Calculated properties

| compound | symmetry | system | functional | average volume per atom [A^3/atom] | measured |
|---|---|---|---|---|---|
| niobium tungsten oxide Nb3WO8 | C2/m | - | PBEsol | 11.5 | - |
| aluminum gallium telluride Al3GaTe4 | I422 | at 1.5 GPa | PBEsol | 25.1 | - |
| TaWSi4 | Cmmm | -2.25% uniaxial strain along [001] | PBEsol | 13.6 | - |
| LiPt | P-6m2 | - | PBEsol | 13.4 | volume = 13.62 Å³/atom (diffraction) |
| cubic Si3N4 | - | +1.2% biaxial strain in the (001) plane | PET-OMat-S+D3(BJ) (machine-learned potential) | 8.4 | unstrained Si3N4 (P63/m): volume = 10.39 Å³/atom (150 K, diffraction) |
| double perovskite FeCrLa2O6 | R-3 | -1.5% uniaxial strain along [1-100] | MACE-MPA-0+D3(BJ) (machine-learned potential) | 12.2 | - |
| ZrHfSe2Te2 | Pm | -2.4% uniaxial strain along [001] | LDA | 25.5 | - |
| As4SeS | Pc | at 3 GPa | rev-vdW-DF2 | 20.3 | - |
| tantalum niobium carbide TaNbC | P3m1 | +1.5% biaxial strain in the (0001) plane | PBEsol | 14.0 | - |
| ZrSi2C3 | P3m1 | - | PBEsol | 12.2 | - |
| barium hafnium zirconium oxide Ba2HfZrO6 | P4/mmm | - | PBEsol | 14.5 | - |
| chromium titanium hafnium nitride CrTi3HfN5 | I4mm | - | PBEsol | 9.7 | - |
| indium gallium selenide InGaSe2 | I222 | +1% uniaxial strain along [010] | PBEsol | 24.6 | - |
| thallium aluminum hydride TlAlH4 | I4/mcm | - | PBE | 12.1 | - |
| magnesium lanthanum yttrium oxide MgLaYO4 | I4mm | at 6 GPa | MS2 | 12.2 | - |
| AlB3N4 | P3m1 | -2% biaxial strain in the (11-20) plane | PBE | 6.9 | - |
| ScB5P6 | Amm2 | - | rev-vdW-DF2 | 16.2 | - |
| Be4TeO7 | F-43m | - | PBE+D3(BJ) | 9.2 | volume = 9.06 Å³/atom (diffraction) |
| Ga3In5P3Sb5 | Pm | -1.2% biaxial strain in the (100) plane | PET-OMAD-S (machine-learned potential) | 28.3 | - |
| InAl3N4 | Pmn21 | - | PBEsol | 11.6 | - |
| Ge2Sb2Se2Te3 | Cm | - | PBEsol | 27.9 | - |
| zirconium tantalum niobium nitride ZrTa3Nb4N8 | P3m1 | +0.5% biaxial strain in the (0001) plane | r²SCAN | 10.9 | - |
| zinc-blende GaSb | F-43m | - | PBEsol | 28.5 | - |
| WMoN2 | Pmm2 | - | r2SCAN+rVV10 | 10.1 | - |
| H4MnO2BrCl | Cm | - | PBE | 15.2 | - |
| half-Heusler SnAuSc | F-43m | - | PBE | 23.0 | volume = 22.04 Å³/atom (diffraction) |
| ZrCaAsBr | Pmmm | - | PBEsol | 22.4 | - |
| LiMg2Ga intermetallic | Fm-3m | - | vdW-DF-C09 | 18.4 | volume = 17.72 Å³/atom (diffraction) |
| copper gallium iodide CuGaI4 | I-4 | - | PET-OMAD-S (machine-learned potential) | 35.2 | volume = 35.91 Å³/atom (diffraction) |
| titanium tantalum aluminum carbide TiTaAlC | P-3m1 | P-3m1 order with 17% unlike pairs | PBEsol | 13.9 | - |
| cadmoselite (CdSe) | - | - | PBE | 29.8 | volume = 28.05 Å³/atom (diffraction) |
| YGa2 intermetallic | P6/mmm | - | PBEsol | 20.2 | volume = 21.10 Å³/atom (diffraction) |